Calculated properties

* NbSiSe (space group P4/nmm): HSE06+D3(BJ) computed electronic band gap 0.0 eV
* Au1 Cl2 I1 K3 Rb1 (space group Pm): DFT-LDA computed electronic band gap 3.0 eV
* Be1 Ge1 N2 (space group I-42d), +2.4% (001) biaxial strain, out-of-plane dimension fixed: HSE03 computed electronic band gap 4.2 eV [experimental value: unstrained Be1 Ge1 N2 (Pmc21): band gap 4.9 eV (powder, diffuse reflectance)]
* Au4 Hf1 Mg2 Zr1 (space group P4/mmm): HSEsol+SOC computed electronic band gap 0.0 eV